Simulation summary

## orthorhombic KNbO₃ (potassium niobium oxide) [Amm2], Amm2 symmetry before relaxation
DFT-PBEsol results
V/N: 13 Å³ per atom
observed: volume = 12.94 Å³/atom (diffraction)

## tetragonal Sr₂ZrTiO₆ [I4/m]
LDA+U results
V/N: 12 Å³ per atom

## Ni2H [R-3m]
PET-OMat-S (machine-learned potential) results
V/N: 8 Å³ per atom

## hexagonal BiTaTe₄ [P6̄m2]
rev-vdW-DF2 results
V/N: 31 Å³ per atom

## cubic WO₃ (tungsten(VI) oxide) [Pm3̄m], -2% axial strain in the [110] direction
DFT (r2SCAN) results
V/N: 14 Å³ per atom
observed: unstrained WO3 (P21/c): volume = 13.22 Å³/atom (diffraction)

## tetragonal Ga₅P₄Sb [I4̄]
DFT-PBEsol results
V/N: 22 Å³ per atom

## monoclinic FeNiO₂ [C2/m], +1% axial strain in the [010] direction
DFT-PBEsol results
V/N: 9 Å³ per atom

## InF3 [R-3c]
DFT-PBE results
V/N: 16 Å³ per atom
observed: volume = 15.19 Å³/atom (diffraction)